1. sodium lanthanum titanate [#121]: SevenNet-l3i5+D3(BJ) (machine-learned potential) lowest q = 0 optical phonon frequency ν_opt (minus sign if imaginary) -75.54 cm⁻¹
2. hcp Fe [P63/mmc], +1.5% uniaxial strain along [11-20]: DFT (PBE) (remark: doubtful) lowest q = 0 optical phonon frequency ν_opt (minus sign if imaginary) 231.8 cm⁻¹
3. W2ZnCdO8 [#3]: PET-MAD-S 1.6 (machine-learned potential) lowest q = 0 optical phonon frequency ν_opt (minus sign if imaginary) 63.02 cm⁻¹
4. cristobalite-like boron phosphate, under biaxial strain of -3% in the (001) plane: DFT (PBE) lowest q = 0 optical phonon frequency ν_opt (minus sign if imaginary) 234.1 cm⁻¹, direction-averaged optical dielectric constant 2.648, direction-averaged n(0) 1.627, signed birefringence (n_ε − n_ω) 0.022; vs measured: unstrained BPO4 (I-4): size of the birefringence 0.0052 (at 1014 nm); unstrained BPO4 (high-cristobalite type, I-4): refractive index 1.597 (at 589 nm, mean index); unstrained BPO4 (tetragonal I-4): electronic permittivity 2.7 (single crystal, in the basal plane, 300 K, FTIR reflectivity)